Simulation summary

[HSE06] Zn3As2 (space group P42/nmc): a = 8.398 Å, c-axis lattice parameter = 11.916 Å; vs measured: a = 8.34, c = 11.78 Å (D5_9 type)
[revPBE+D3] zinc-blende GaSb: mean atomic volume = 28.4 Å^3/atom
[revPBE] CdEr2S4 spinel: a = 11.311 Å; vs measured: a = 11.135 Å (spinel)
[r2SCAN+D3] CrNaSi2O6 pyroxene: mean atomic volume = 10.4 Å^3/atom; vs measured: volume 10.47 Å³/atom (diffraction)